DFT results

Within r2SCAN0, wurtzite CdS (P63mc) (remark: without LO-TO splitting) is found to have a highest optical phonon frequency at Γ of 305 cm⁻¹. Experiment gives CdS (F-43m) a highest zone-centre phonon of 246 cm⁻¹ (film, 4.1 nm, 100 K, in situ resonant Raman).

K2Mg(CO3)2 (dipotassium magnesium dicarbonate) (R-3m, rhombohedral) was studied in vdW-DF3-opt2, where its C33 equals 65.0 GPa, its C44 equals 8.8 GPa and its C66 equals 61.0 GPa.

perovskite KMgF3 (Pm-3m) was studied in r2SCAN0, where its E_f equals -3.65 eV/atom.

Within PBE0, rock-salt baria is found to have a computed energy band gap of 4.03 eV. Experimentally, it has a band gap of 4.0 eV (rocksalt).

MoPt (Pmma) was studied in GGA-PBE, where its cell volume per atom equals 15.4 Å3/atom.

chalcopyrite CGSe (using the r²SCAN-relaxed structure) was studied in mBJ, where its computed energy band gap equals 1.02 eV. Experiment gives it a band gap of 1.65 eV (chalcopyrite, 298 K).

Within HSEsol, rhombohedral tetraboron carbide (R-3m, rhombohedral) is found to have an orientation-averaged shear modulus G of 188 GPa, an aggregate Young's modulus of 449 GPa, a ν_iso of 0.193, a C11 of 535 GPa, a C12 of 126 GPa and a C13 of 79.2 GPa. When it is measured, the shear modulus is 183 GPa (ceramic, sintered and HIPed, porosity below 0.5%, 22.5 mass% C (slight carbon excess)), the Young's modulus is 450 GPa and the Poisson's ratio is 0.207 (B4C type).

ScNi (Pm-3m, cubic) was studied in r2SCAN+D4, where its E_f equals -0.47 eV/atom. Measurements on it find a formation enthalpy of -89.3 kJ/mol, or -0.463 eV per atom (give or take 0.024, by direct synthesis calorimetry).